DFT results

WC gives MnPtGa2 (space group P4/mmm) (remark: not the ground state) an orbital moment of the most magnetic element of 0.038 μB.
HSE12s gives CuCsAs (space group C2/m) (ε_biax = -0.5% in the (100) plane) a volume of 32 Å³ per atom.
MACE-MPA-0 (machine-learned potential) gives AlIr2Ti (space group Fm-3m) an energy of formation of -0.9 eV per atom.
HSE06+D3 gives antimony selenobromide (SbSeBr) (space group P6_3mc) (cell parameters taken from SbSeCl) a mean distance to the nearest neighbour of 2.824 Å and a mean distance from the Br site to its 3 nearest neighbours of 2.975 Å.
HSE06 gives InPt3 (space group I4/mmm) a volume of 16 Å³ per atom. In experiments on InPt3 (Pm-3m), the volume is 15.86 Å³/atom (diffraction).
r2SCAN predicts that Ag8Al3Ga3 (space group Pm) (Pm order with 58% unlike pairs) has a volume of 17 Å³ per atom.
HSE06 gives PbSnLi8O8 (space group Amm2) (cell parameters taken from Li8SnGeO8) a calculated smallest direct gap of 3.682 eV and a hole mass (harmonic mean over directions) of 1.239 m_e.
MACE-MPA-0 (machine-learned potential) predicts that PtLaAs (space group I4_1md) has a shear modulus (Hill average) of 27.55 GPa, a Young's modulus (Hill average) of 75.51 GPa, an elastic constant C11 of 137.2 GPa, an elastic constant C12 of 67.12 GPa, an elastic constant C13 of 75.16 GPa and an elastic constant C33 of 172.5 GPa.
mBJ predicts that CrZn3O6 (space group R3) has a calculated band gap of 0.6 eV.
r²SCAN+D3(BJ)-ATM predicts that C7H5NO5 (space group P-1) (ε_biax = +0.75% in the (001) plane) (remark: doubtful) has a hole mass (harmonic mean over directions) of 3.662 m_e.
r²SCAN0 gives C22H18B2 (space group P2_1/c) (under 4 GPa) a calculated smallest direct gap of 3.494 eV.
r2SCAN predicts that Ta2Pd2AlIn (space group P-4m2) (remark: doubtful) has a hole mass (harmonic mean over directions) of 0.155 m_e.
LDA gives In2Al4As3Bi3 (space group P3m1) a calculated band gap of 0.0 eV.
MACE-MPA-0 (machine-learned potential) predicts that Ba2Pd6GaAs (space group R-3m) (-0.5% uniaxial strain along [0001]) has an energy relative to the unstrained cell of 0.070 meV/atom and a uniaxial stress, positive in tension of -0.199 GPa.
HSE06 predicts that zirconium dodecaboride (ZrB12) (space group Fm-3m) has a calculated band gap of 0.0 eV. Measurements on it find a band gap of 0 eV (a metal, no gap).
optB88-vdW gives Au2InGa4 (space group C2/m) (remark: doubtful: it includes the strain energy of another functional's geometry) an energy of formation of 0.0 eV per atom.